First-principles data

Within r2SCAN, NaSnAs (P63mc) is found to have a density of 4.394 g/cm³, a mean distance to the nearest neighbour of 2.813 Å, a lattice constant a of 4.031 Å, a lattice constant c of 11.63 Å and a mean distance from the As site to its 3 nearest neighbours of 2.701 Å. In the lab, NaSnAs (P63mc) shows a = 4.015, c = 11.766 Å (single crystal, 300 K, single-crystal X-ray diffraction).
Zr₃RuZn₂ (I4/mmm, no. 139) (I4/mmm order with 56% unlike pairs) was studied in r2SCAN, where its density equals 7.762 g/cm³, its mean distance to the nearest neighbour equals 2.848 Å, its lattice constant a equals 4.699 Å and its lattice constant c equals 19.59 Å.
Within PBEsol, PuSi3 (P4/mmm) is found to have a density of 8.668 g/cm³, a mean distance to the nearest neighbour of 2.801 Å, a lattice constant a of 4.011 Å, a lattice constant c of 3.909 Å and a mean distance from the Si site to its 12 nearest neighbours of 2.812 Å.
Within r2SCAN+rVV10, Mo₂ZrS₃Te₃ (P3m1, no. 156) is found to have a density of 6.087 g/cm³, a mean distance to the nearest neighbour of 2.612 Å, a lattice constant a of 3.526 Å, a lattice constant c of 19.31 Å and a mean distance from the Mo site to its 6 nearest neighbours of 2.602 Å.
PbGeSeO₆ (P312, no. 149) was studied in r2SCAN, where its density equals 6.530 g/cm³, its mean distance to the nearest neighbour equals 1.904 Å, its lattice constant a equals 4.932 Å, its lattice constant c equals 5.491 Å and its mean distance from the Se site to its 6 nearest neighbours equals 1.813 Å.
PdAg2Te (Cmcm) was studied in r2SCAN, where its density equals 9.024 g/cm³, its mean distance to the nearest neighbour equals 2.692 Å, its lattice constant a equals 8.301 Å, its lattice constant b equals 6.896 Å, its lattice constant c equals 5.783 Å and its mean distance from the Te site to its 6 nearest neighbours equals 2.828 Å.
Within r2SCAN, V₃Co₄Ge₄ (Immm, no. 71) is found to have a density of 7.981 g/cm³, a mean distance to the nearest neighbour of 2.356 Å, a lattice constant a of 3.647 Å, a lattice constant b of 6.441 Å, a lattice constant c of 12.03 Å and a mean distance from the V site to its first shell of neighbours of 2.686 Å.
Within r2SCAN, Pb₃Cu₂Zn₂P₄ (P3̄m1, no. 164) is found to have a density of 7.530 g/cm³, a mean distance to the nearest neighbour of 2.565 Å, a lattice constant a of 4.011 Å, a lattice constant c of 15.88 Å and a mean distance from the Cu site to its 3 nearest neighbours of 2.317 Å.
Within PBEsol, Mn₃CoPtNi (P4mm, no. 99) is found to have a density of 10.47 g/cm³, a mean distance to the nearest neighbour of 2.511 Å, a lattice constant a of 2.927 Å, a lattice constant c of 8.840 Å and a mean distance from the Mn site to its 12 nearest neighbours of 2.654 Å.
TaMo₂C₂ (R3̄m, no. 166) was studied in r2SCAN, where its density equals 11.03 g/cm³, its mean distance to the nearest neighbour equals 2.138 Å, its lattice constant a equals 3.055 Å, its lattice constant c equals 22.18 Å and its mean distance from the Ta site to its 6 nearest neighbours equals 2.210 Å.
Within r2SCAN, TaPd₇ (C2/m, no. 12) is found to have a density of 12.69 g/cm³, a mean distance to the nearest neighbour of 2.738 Å, a lattice constant a of 8.810 Å, a lattice constant b of 3.931 Å, a lattice constant c of 7.818 Å and a β of the conventional cell of 116.5 °.
KScHfTiO6 (F-43m) was studied in r2SCAN, where its density equals 5.452 g/cm³, its mean distance to the nearest neighbour equals 2.109 Å, its lattice constant a equals 7.911 Å and its mean distance from the Sc site to its 12 nearest neighbours equals 2.797 Å.
PbSnBeSe₃ (P2₁/m, no. 11) was studied in HSE06, where its density equals 5.685 g/cm³, its mean distance to the nearest neighbour equals 2.503 Å, its lattice constant a equals 8.983 Å, its lattice constant b equals 3.948 Å, its lattice constant c equals 9.452 Å and its β of the conventional cell equals 94.65 °.
SiSb₃ (R3̄m, no. 166) was studied in r2SCAN, where its density equals 5.690 g/cm³, its mean distance to the nearest neighbour equals 2.658 Å, its lattice constant a equals 8.232 Å, its lattice constant c equals 11.74 Å and its mean distance from the Si site to its 6 nearest neighbours equals 3.099 Å.
SbSe₂ (P3̄m1, no. 164) was studied in r2SCAN+D3(BJ), where its density equals 5.867 g/cm³, its mean distance to the nearest neighbour equals 2.771 Å, its lattice constant a equals 3.838 Å, its lattice constant c equals 6.207 Å and its shortest distance from Sb to another atom equals 2.771 Å.
Ag₂CdSiS₃Te (Pc, no. 7) was studied in HSE06, where its density equals 4.788 g/cm³, its mean distance to the nearest neighbour equals 2.327 Å, its lattice constant a equals 6.676 Å, its lattice constant b equals 8.916 Å, its lattice constant c equals 8.373 Å and its β of the conventional cell equals 126.2 °.
Hg₂SiGe₂ (Cm, no. 8) was studied in r2SCAN, where its density equals 7.761 g/cm³, its mean distance to the nearest neighbour equals 2.457 Å, its lattice constant a equals 22.62 Å, its lattice constant b equals 3.964 Å, its lattice constant c equals 5.585 Å and its β of the conventional cell equals 100.9 °.
Within PBEsol, Rh3Co4Ag (Cm) is found to have a density of 10.82 g/cm³, a mean distance to the nearest neighbour of 2.480 Å, a lattice constant a of 9.689 Å, a lattice constant b of 2.643 Å, a lattice constant c of 8.930 Å and a β of the conventional cell of 118.9 °.
Ti₃Pt (Pm3̄m, no. 221) was studied in PBEsol, where its density equals 8.950 g/cm³, its mean distance to the nearest neighbour equals 2.811 Å, its lattice constant a equals 3.976 Å and its mean distance from the Ti site to its 12 nearest neighbours equals 2.811 Å.
ScAgGe2 (P4/nmm) was studied in r2SCAN, where its density equals 6.836 g/cm³, its mean distance to the nearest neighbour equals 2.787 Å, its lattice constant a equals 3.956 Å, its lattice constant c equals 9.256 Å and its mean distance from the Sc site to its 12 nearest neighbours equals 2.981 Å.
Within r2SCAN, Mo₂Ge (P3̄1m, no. 162) is found to have a density of 7.862 g/cm³, a mean distance to the nearest neighbour of 2.408 Å, a lattice constant a of 5.817 Å and a mean distance from the Ge site to its 6 nearest neighbours of 2.556 Å.
Within r2SCAN, V₇Mo (P4/mmm, no. 123) is found to have a density of 6.946 g/cm³, a mean distance to the nearest neighbour of 2.595 Å, a lattice constant a of 3.009 Å, a lattice constant c of 11.95 Å and a mean distance from the V site to its first shell of neighbours of 2.670 Å.
Zn₅S₂SeTe₂ (Cm, no. 8) was studied in HSE06, where its density equals 5.029 g/cm³, its mean distance to the nearest neighbour equals 2.426 Å, its lattice constant a equals 13.52 Å, its lattice constant b equals 4.085 Å, its lattice constant c equals 9.993 Å and its β of the conventional cell equals 119.8 °.
Within PBEsol, Mn₃FePd₂ (P4/mmm, no. 123) is found to have a density of 9.226 g/cm³, a mean distance to the nearest neighbour of 2.540 Å, a lattice constant a of 2.816 Å, a lattice constant c of 9.836 Å and a mean distance from the Pd site to its 14 nearest neighbours of 2.805 Å.